Simulation summary

- HgPd2Te3 (space group P-3m1): r²SCAN+rVV10 bulk modulus 55 GPa
- Re2Sc (space group Fd-3m): r²SCAN bulk modulus 236 GPa
- HgRb2SnTe4 (space group I-42m): r²SCAN+rVV10 bulk modulus 20 GPa
- Mn2SnO4 (space group P4322): r²SCAN+U bulk modulus 146 GPa
- Cu3La (space group Pnma): r²SCAN bulk modulus 86 GPa
- B2Ca3Rh7 (space group R-3m): r²SCAN bulk modulus 144 GPa
- Ag2Au3Zn3 (space group P4mm): GGA-PBEsol bulk modulus 136 GPa
- TaW (space group Cmmm): r²SCAN bulk modulus 256 GPa
- Ca3Pd2 (space group I4/mmm): r²SCAN+rVV10 bulk modulus 41 GPa
- Sc3Mg2Zr (space group P4/mmm): r²SCAN bulk modulus 57 GPa
- alpha-bismuth(III) oxide (space group P21/c): r²SCAN+rVV10 bulk modulus 68 GPa [experiment: bulk modulus 85.4 GPa (alpha, monoclinic, powder, 300 K, high-pressure synchrotron XRD)]
- HfNaO6SrTa (space group Pc): r²SCAN bulk modulus 153 GPa
- Sc5Si2Te2 (space group Cmce): r²SCAN bulk modulus 76 GPa
- SSbSc2 (space group R-3m): r²SCAN+rVV10 bulk modulus 86 GPa
- GaHo3S6 (space group Cmc21): r²SCAN bulk modulus 72 GPa
- spinel zinc rhodium oxide: r²SCAN+rVV10 bulk modulus 207 GPa
- Ba3NiO4 (space group R3c): r²SCAN bulk modulus 78 GPa
- BaNaNb2O6 (space group P4/mmm): r²SCAN bulk modulus 191 GPa
- YIrGe (space group Pnma): r²SCAN bulk modulus 145 GPa
- Sb3Sc4Te (space group P63/mmc): r²SCAN+rVV10 bulk modulus 72 GPa
- Ba2Cu6P3 (space group P-62m): r²SCAN+rVV10 bulk modulus 51 GPa
- KTiPSe5 (space group C2/m): r²SCAN bulk modulus 14 GPa
- dinickel germanide (space group Pnma): r²SCAN bulk modulus 185 GPa
- Ti2TaCo (space group Fm-3m): r²SCAN+rVV10 bulk modulus 141 GPa